Static dielectric constant: theory against experiment

TiS2 (P-3m1): calculated: DFT (r2SCAN) 117.4 | expt.: 80.1 (in the basal plane, lattice plus electronic part, without free carriers, infrared reflectivity)
kyanite (Al2SiO5) (P-1): calculated: DFT (r2SCAN) 8.1; PBE0 8.1 | expt.: 7.8 (kyanite, at 1 MHz); 7.18 (kyanite, natural mineral)
Na4Al3Si3O12Cl (P-43n): calculated: DFT (r2SCAN) 4.8; r²SCAN+rVV10 4.8 | expt.: 6.8 (sodalite)
corundum-type Mg4Ta2O9: calculated: PBE0 12; DFT (LDA) 12; revPBE+D3 12.3 | expt.: 10 (ceramic, microwave frequency); 11.5 (corundum-type, ceramic, at microwave frequencies)
gehlenite Ca2Al2SiO7: calculated: DFT (r2SCAN) 8.79 | expt.: 8.2 (gehlenite, 298 K, at 1 MHz)
melilite-type Ca2CoSi2O7: calculated: r²SCAN+U, with HSE06's ε∞ 11.2; r²SCAN+U and HSE06 11.2 | expt.: 9 (along c, two-terminal capacitance at 1 MHz)
MoTe2 (P63/mmc): calculated: HSE06+D3 17.8 | expt.: 22.3 (2H, in the basal plane, infrared reflectivity)
cubic BaF2: calculated: hybrid DFT (HSE06) 8.34; DFT (PBE) 8.779; PBE0 8.22 | expt.: 7.34; 7.359 (fluorite, 298 K)
rock-salt YbS (Fm-3m): calculated: PBE0 12.8; DFT (PBE) 12.04; hybrid DFT (HSE06) 13 | expt.: 9.5; 9.6 (77 K)
CCTO (CaCu3Ti4O12): calculated: r²SCAN and HSE06 138 | expt.: 110 (ceramic, bulk grain response, low temperature, approximate, about 90% dense, impedance spectroscopy)
cubic CaF2: calculated: DFT (PBEsol) 8.014; DFT (r2SCAN) 7.21; PBE0 7.6 | expt.: 6.81 (cubic, single crystal, 300 K); 6.8 (fluorite)
Bi2Fe4O9 (Pbam): calculated: r²SCAN+U and PBEsol+U 17.8; PBEsol+U 19.5 | expt.: 10 (ceramic, combustion-synthesised)